Calculated properties

Fr2Na3Br5 (C2/m); r2SCAN (remark: doubtful); hole effective mass mh* harmonically averaged over directions 2.926 m0
SrYSb (I4/mmm); optPBE-vdW; average DOS within approximately ±0.2 eV of the Fermi level 1.157 states/eV per atom
CaScCu2Ge2 (P-3m1); HSE06; average DOS within approximately ±0.2 eV of the Fermi level 0.338 states/eV per atom
CaMg5P4 (P-3m1); PBEsol; electron band mass 0.41 m0
FeB (I4_1/amd); OFR2; average DOS within approximately ±0.4 eV of the Fermi level 0.602 states/eV per atom; spin polarization near the Fermi level -43.55 %; maximum local spin moment 1.628 μB [measured: FeB (Pnma): ordered moment = 1.1 μB (for Fe, 4 K, magnetisation)]
Hf2Ge (P-62m), neutral hafnium vacancy (11-fold site), simulation box of 27 atoms; r2SCAN; average DOS within approximately ±0.4 eV of the Fermi level 0.616 states/eV per atom
Ca2Pt4CuSi3 (P-4m2), neutral antisite copper on the silicon sublattice (4-fold site), vs. pure elements, 30 atoms/cell; PET-OMat-S (machine-learned potential); formation enthalpy 0.9 eV
Co2P2O7 (C2/m), (110) surface, 10.0 Å film; r2SCAN; ionization potential (IP) 6.3 eV
IrAl2O6 (P42/mnm), neutral O vacancy (site 2 of 2), 36-atom cell; SCAN; average DOS within approximately ±0.4 eV of the Fermi level 0.408 states/eV per atom
SrHfIr2Al (I-4m2); r2SCAN; average DOS within approximately ±0.4 eV of the Fermi level 0.489 states/eV per atom
In5NP3As (R3m), (11-20)-oriented surface, t_film = 6.1 Å; HSE06; computed lowest direct bandgap 1.498 eV
ScNi2P2 (P-3m1), tantalum on the scandium site, 1 of 6 replaced; r2SCAN; energy of substitution 1.5 eV